compound  space group  system  functional  remark  result  measured
Ti<sub>3</sub>VSi<sub>2</sub>Ge<sub>2</sub>  Pmmm  (001) in-plane biaxial strain of +1.6%  DFT-r2SCAN  -  volume per atom 15.1 Å³/atom  -
PtSnS  P213  +3.38% shear strain between [110] and [001]  DFT (LDA)  -  theoretical smallest direct gap 0.880 eV  -
ZrPtSi  P4/nmm  -  SevenNet-0 (machine-learned potential)  -  volume per atom 19.3 Å³/atom  ZrPtSi (Pnma): volume 16.17 Å³/atom (295 K, diffraction)
GeS  -  sheet, on the lattice of GeSe  DFT-PBE  -  valence band maximum below the vacuum level 5.35 eV  -
SrCu<sub>2</sub>Sb<sub>2</sub>  P-3m1  -  SevenNet-l3i5 (machine-learned potential)  -  formation enthalpy -0.32 eV atom⁻¹  -
SnS  Pnma  (010) in-plane biaxial strain of -0.8%  DFT-PBEsol  -  elastic strain energy 0.659 meV/atom; mean biaxial stress (tension positive) -0.525 GPa  -
SnSi<sub>9</sub>  I-4  -  DFT-PBE  -  formation enthalpy 0.04 eV atom⁻¹  -
WSiC<sub>2</sub>  P6<sub>3</sub>mc  ε_[0001] = -3%, uniaxial  MACE-MPA-0 (machine-learned potential)  -  elastic strain energy 4.840 meV/atom; axial stress under uniaxial loading (tensile positive) -4.200 GPa  -
MgAg6Cl8  Fm-3m  -1.6% biaxial strain in the (110) plane  GFN1-xTB (tight binding)  -  volume per atom 21.9 Å³/atom  -
Ti4AlSi3  Pm  -2.4% biaxial strain in the (010) plane, other dimensions held  DFT-PBEsol  -  average DOS within approximately ±0.2 eV of the Fermi level 0.498 states/eV per atom; elastic strain energy 19.41 meV/atom; mean biaxial stress (tension positive) -8.807 GPa  -
NbWS<sub>2</sub>Se<sub>2</sub>  -  2D form, +1.5% in-plane biaxial strain  r2SCAN+SOC  doubtful  E<sub>vac</sub> − E<sub>F</sub> 5.51 eV  -
MnGe<sub>3</sub>S<sub>2</sub>Se<sub>2</sub>  Imm2  -  rVV10  -  largest single-site spin moment (m<sub>max</sub>) 4.269 Bohr magnetons  -